Simulation summary

In experiments on BAs (F-43m), the density is 5.22 g/cm³ and a = 4.777 Å. cubic BAs (F-43m, no. 216) was studied in rev-vdW-DF2, where its D_calc equals 5.130 g/cm^3, its average nearest-neighbor distance equals 2.081 Å, its a-axis lattice constant equals 4.806 Å and its average of the 3 shortest interatomic distances from the As site equals 2.081 Å. Within r²SCAN, rhombohedral ordered Ta0.4Nb0.6As (R-3m, no. 166) is found to have a D_calc of 9.226 g/cm^3, an average nearest-neighbor distance of 2.592 Å, an a-axis lattice constant of 3.736 Å, a lattice parameter c of 45.34 Å and an average of the 6 shortest interatomic distances from the As site of 2.636 Å. Within rev-vdW-DF2, trigonal GeBi2Sb2S7 (P-3m1, no. 164) is found to have a D_calc of 5.462 g/cm^3, an average nearest-neighbor distance of 2.737 Å, an a-axis lattice constant of 3.948 Å, a lattice parameter c of 21.59 Å and an average distance from the S site to the atoms in its nearest-neighbour shell of 2.806 Å. Within PBE+D3(BJ), trigonal HfSnNbS6 (P3m1, no. 156) is found to have a D_calc of 5.181 g/cm^3, an average nearest-neighbor distance of 2.526 Å, an a-axis lattice constant of 3.534 Å, a lattice parameter c of 17.26 Å and an average of the 6 shortest interatomic distances from the Sn site of 2.547 Å. In experiments on CdTiO3 (Pm-3m), a = 3.75 Å (diffraction). In experiments on CdTiO3 (orthorhombic, Pnma), the density is 6.5 g/cm³ (298 K). Within r²SCAN, cubic perovskite CdTiO3 (Pm-3m) is found to have a D_calc of 6.056 g/cm^3, an average nearest-neighbor distance of 2.085 Å, an a-axis lattice constant of 3.851 Å and an average of the 6 shortest interatomic distances from the Ti site of 1.925 Å. Within PBE, trigonal CdZn5S6 (P3m1, no. 156) is found to have a D_calc of 4.145 g/cm^3, an average nearest-neighbor distance of 2.371 Å, an a-axis lattice constant of 3.894 Å, a lattice parameter c of 19.28 Å and an average of the 4 shortest interatomic distances from the S site of 2.395 Å. orthorhombic YNbSi2 (Pmc21, no. 26) was studied in PBE, where its D_calc equals 5.447 g/cm^3, its average nearest-neighbor distance equals 2.594 Å, its a-axis lattice constant equals 3.817 Å, its b equals 5.392 Å, its lattice parameter c equals 7.051 Å and its average of the 7 shortest interatomic distances from the Y site equals 2.833 Å. Within PBE, VPtSi (P-62m) (remark: not the ground state) is found to have a D_calc of 10.54 g/cm^3, an average nearest-neighbor distance of 2.450 Å, an a-axis lattice constant of 6.283 Å, a lattice parameter c of 3.791 Å and an average of the 4 shortest interatomic distances from the Pt site of 2.430 Å. Within rev-vdW-DF2, tetragonal Pb2OSe (P-4m2, no. 115) is found to have a D_calc of 8.814 g/cm^3, an average nearest-neighbor distance of 2.753 Å, an a-axis lattice constant of 4.855 Å, a lattice parameter c of 4.072 Å and an average of the 4 shortest interatomic distances from the Se site of 2.753 Å. Ga2SbP2As (Imm2) was studied in PBEsol, where its D_calc equals 4.936 g/cm^3, its average nearest-neighbor distance equals 2.443 Å, its a-axis lattice constant equals 3.875 Å, its b equals 14.10 Å, its lattice parameter c equals 4.902 Å and its average of the 4 shortest interatomic distances from the Sb site equals 2.679 Å. Within LDA, tetragonal Hf3Ag3Sn2 (P4mm, no. 99) is found to have a D_calc of 12.04 g/cm^3, an average nearest-neighbor distance of 2.875 Å, an a-axis lattice constant of 4.385 Å, a lattice parameter c of 7.863 Å and an average of the 12 shortest interatomic distances from the Hf site of 3.033 Å. Within PBEsol, cubic Pb2TiSnO6 (Fm-3m, no. 225) (-1% uniaxial strain along [110]) is found to have a D_calc of 8.826 g/cm^3, an average nearest-neighbor distance of 2.119 Å, a minimum first-shell distance around O of 1.945 Å, a longest O–X distance (X = first-shell neighbor) of 2.051 Å and a mean transverse strain ε_trans of 0.403 %. cubic V2HfSi (Fm-3m, no. 225) was studied in PBEsol (remark: doubtful), where its D_calc equals 8.980 g/cm^3, its average nearest-neighbor distance equals 2.646 Å, its a-axis lattice constant equals 6.110 Å and its average of the 8 shortest interatomic distances from the Hf site equals 2.646 Å. trigonal YGaAlN3 (P3m1, no. 156) was studied in PBE, where its D_calc equals 5.733 g/cm^3, its average nearest-neighbor distance equals 2.183 Å, its a-axis lattice constant equals 3.164 Å, its lattice parameter c equals 7.603 Å and its average of the 6 shortest interatomic distances from the Ga site equals 2.195 Å. As measured, VO2 (monoclinic, P21/c) has a density of 4.65 g/cm³ (X-ray density). VO2 (I41/amd) was studied in PBE, where its D_calc equals 4.184 g/cm^3, its average nearest-neighbor distance equals 1.923 Å, its a-axis lattice constant equals 3.765 Å, its lattice parameter c equals 9.288 Å and its average of the 6 shortest interatomic distances from the V site equals 1.925 Å. LiScZn4Ge4 (P4mm) was studied in PBEsol, where its D_calc equals 5.675 g/cm^3, its average nearest-neighbor distance equals 2.545 Å, its a-axis lattice constant equals 4.051 Å, its lattice parameter c equals 10.77 Å and its average of the 16 shortest interatomic distances from the Sc site equals 3.218 Å. trigonal TaNbC (P3m1, no. 156) (P3m1 order with 30% unlike pairs) was studied in PBE, where its D_calc equals 11.27 g/cm^3, its average nearest-neighbor distance equals 2.195 Å, its a-axis lattice constant equals 3.127 Å and its lattice parameter c equals 24.88 Å. Cd3MgSe3Te (P3m1) was studied in PBEsol, where its D_calc equals 5.134 g/cm^3, its average nearest-neighbor distance equals 2.637 Å, its a-axis lattice constant equals 4.364 Å, its lattice parameter c equals 14.24 Å and its average of the 4 shortest interatomic distances from the Mg site equals 2.692 Å. Within PBEsol, TaNb2CuAl7 (Cm) is found to have a D_calc of 5.986 g/cm^3, an average nearest-neighbor distance of 2.670 Å, an a-axis lattice constant of 9.510 Å, a b of 3.778 Å, a lattice parameter c of 9.843 Å and a β (conventional cell) of 103.8 °. hexagonal AlCo6P4 (P-6m2, no. 187) was studied in r²SCAN, where its D_calc equals 6.939 g/cm^3, its average nearest-neighbor distance equals 2.242 Å, its a-axis lattice constant equals 6.560 Å, its lattice parameter c equals 3.239 Å and its average of the 12 shortest interatomic distances from the Al site equals 2.691 Å. Measurements on FeI3O9 (phase not stated) find a density of 4.8 g/cm³ (293 K). hexagonal FeI3O9 (P63, no. 173) was studied in PBE (remark: not the ground state), where its D_calc equals 4.722 g/cm^3, its average nearest-neighbor distance equals 1.852 Å, its a-axis lattice constant equals 9.335 Å, its lattice parameter c equals 5.410 Å and its average of the 6 shortest interatomic distances from the Fe site equals 2.033 Å. monoclinic CaCoCl5 (C2/c, no. 15) was studied in PBEsol, where its D_calc equals 2.972 g/cm^3, its average nearest-neighbor distance equals 2.302 Å, its a-axis lattice constant equals 10.33 Å, its b equals 7.229 Å, its lattice parameter c equals 8.964 Å and its β (conventional cell) equals 112.7 °. orthorhombic Au3Ag3Sb2 (Pmm2, no. 25) was studied in PBEsol, where its D_calc equals 12.52 g/cm^3, its average nearest-neighbor distance equals 2.865 Å, its a-axis lattice constant equals 3.137 Å, its b equals 9.274 Å, its lattice parameter c equals 5.279 Å and its average of the 12 shortest interatomic distances from the Sb site equals 3.063 Å. Within rev-vdW-DF2, monoclinic InB3N4 (Pm, no. 6) is found to have a D_calc of 4.806 g/cm^3, an average nearest-neighbor distance of 1.566 Å, an a-axis lattice constant of 4.570 Å, a b of 2.657 Å, a lattice parameter c of 5.820 Å and a β (conventional cell) of 96.51 °.